First-principles data

At the r2SCAN+rVV10 level, tetragonal AgInSiSe4 (I-4) shows a shear modulus of 16 GPa and a Young's modulus of 43 GPa.
At the r2SCAN level, the (0001) surface of Sc2SiBSe (P63/mmc) shows a work function of 5.1 eV.
According to r2SCAN, orthorhombic Si (Imma) has an electron mass in the lightest direction of 0.13 mₑ, an electron mass in the heaviest direction of 2.95 mₑ, an electrons' distance to the next band at their edge of 0.05 eV, an electrons' least distance to the next band, among the states near their edge of 0.01 eV, a distance from the electrons' edge to the other spin's of 0.00 eV and a hole mass in the lightest direction of 0.33 mₑ. Experiment gives Si (Fd-3m) an electron mass of 0.191 mₑ (the transverse mass) and a hole mass of 0.537 m_e.
According to rev-vdW-DF2, Y3Ga8C6 (P6/mmm) has a density of 5.19 g/cm³, an energy above competing phases of 101 meV/atom and a states at Fermi level of 0.21 per eV per atom.
According to r2SCAN+rVV10, RbBaP (P-421m) has a bulk modulus of 17 GPa.
At the r2SCAN level, the (100) surface plane of orthorhombic Sc2O3 (Amm2) shows an ionization energy of 5.0 eV.
According to r2SCAN, triclinic CrTi2VO5N (P1) has a largest atomic moment of 2.29 μB, a magnetisation of 0.00 T and a lead of parallel spins over the best other order of -181 meV per magnetic atom.
At the r2SCAN level, hexagonal CoGe (P6/mmm) shows a volume of 13 Å³/atom.
According to r2SCAN, tetragonal Ti2NbVW2Zn (I4mm) has an energy above competing phases of 47 meV/atom.
According to r2SCAN, monoclinic Hf5O2N5 (C2/m) has a shear modulus of 144 GPa and a Young's modulus of 364 GPa.
At the r2SCANh, of the electrons alone, at long wavelengths level, cubic AlN (Fm-3m) shows a birefringence of 0.000 and a refractive index of 2.155. In the lab, AlN (wurtzite, P63mc) shows a refractive index of 2.2 (300 K).
At the r2SCAN+U level, rhombohedral Mg3FeAlGeO8 (R3m) shows a formation energy of -2.6 eV/atom.
At the r2SCAN level, rhombohedral TaNbC2 (R-3m) shows a logarithmic mean energy of the phonons that couple in r2SCAN of 22.9 meV, a London penetration depth without defects in r2SCAN of 38 nm, a coherence length without defects in r2SCAN of 45 nm, a spread of the superconducting gap over the Fermi surface in r2SCAN of 28 %, a product of λ and the phonons' mean square energy in r2SCAN of 1257 meV² and a depairing current density without defects of 158 MA/cm².
According to r2SCAN+rVV10, NaCl-type SnSe has a formation energy of -0.4 eV/atom. When SnSe (Pnma) is measured, the formation enthalpy is -89.96 kJ/mol.
According to r2SCAN, orthorhombic TiTaCS2 (Pnma) has a formation energy of -1.2 eV/atom.
According to HSE06, orthorhombic InGa4AlN6 (Pmm2) has a computed band gap of 2.4 eV.
At the PBEsol, with the gap widened to HSE06's level, CdI2-type SnSe2 shows an electronic permittivity with the gap widened to HSE06's of 9.7 and a static permittivity with the gap widened to HSE06's of 17.7.
According to full matrix elements in PBEsol, on HSE06's bands, 2H-SiC (P63mc) (carriers: both) has an electron mobility from full matrix elements of 1700 cm²/(V s) and a hole mobility from full matrix elements of 140 cm²/(V s).
According to r2SCAN's bands fitted to HSE06's (with spin-orbit coupling), rhombohedral BiSb3Te6 (R-3m) (temperature: 600, bands: hse06, doping: 19) has a band gap of the bands used, in HSE06 with spin-orbit coupling, negative for an overlap of 0.17 eV.
At the r2SCAN level, Sr2Nb2O7 (Cmc21) shows a shear modulus of 62 GPa and a Young's modulus of 155 GPa.
According to r2SCAN+rVV10, orthorhombic PdO2 (Pbcn) has a shear modulus of 71 GPa and a Young's modulus of 184 GPa.
According to r2SCAN, tetragonal Ni14BeGe5 (P4/nmm) has a volume of 11 Å³/atom.
At the DD-r2SCANH level, wurtzite LiF shows a computed band gap of 14.4 eV. Measurements on LiF (NaCl structure, Fm-3m) find a band gap of 13.6 eV.
At the r2SCAN+rVV10 level, Bi2AsS2 (C2/m) shows a shear modulus of 23 GPa and a Young's modulus of 57 GPa.